First-principles data

NiGe, (010) thin film, about 10 Å thick by WC -> calculated E$_{g}$ 0.00 eV
c-BP by HSE06@PBE -> calculated E$_{g}$ 1.98 eV [observed: band gap = 2.0 eV (300 K)]
Si-I by GW (G0W0@PBE) -> calculated E$_{g}$ 1.07 eV [observed: band gap = 1.12 eV (diamond cubic, 300 K, absorptance spectroscopy with Tauc analysis)]
SiHfO4 (P4/nbm), (100) surface, 10.1 Å film by DFT-r2SCAN -> calculated E$_{g}$ 4.50 eV [observed: bulk SiHfO4 (amorphous): band gap = 6.0 eV]
orthorhombic Pb$_{2}$ZrSnO$_{6}$ (Pmm2) by HSE06@PBE -> calculated E$_{g}$ 3.41 eV
rhombohedral InGaTe$_{2}$(11$\bar{2}$0) slab (R$\bar{3}$m), 4.2 Å film by DFT-PBE -> calculated E$_{g}$ 0.62 eV
TiSiN2O (Cc) by LDA+U -> calculated E$_{g}$ 2.57 eV
monoclinic GeSi$_{2}$C$_{2}$Sn(010) slab (Cm), 6.9 Å film by PBEsol+D3 -> calculated E$_{g}$ 0.24 eV
NiP2O6 (P-31m) by DFT-PBEsol (remark: not the ground state; doubtful) -> calculated E$_{g}$ 1.23 eV
LiPd6Cd (P4/mmm) by DFT-PBEsol -> calculated E$_{g}$ 0.00 eV
hexagonal Re$_{2}$N(10$\bar{1}$0) slab (P6$_{3}$/mmc), 9.8 Å film by DFT-PBEsol -> calculated E$_{g}$ 0.00 eV
WSSe (R3m) by HSE06@PBE -> calculated E$_{g}$ 1.25 eV [observed: WSSe (R3m): optical gap = 1.84 eV (film, 1 layer, photoluminescence band centre)]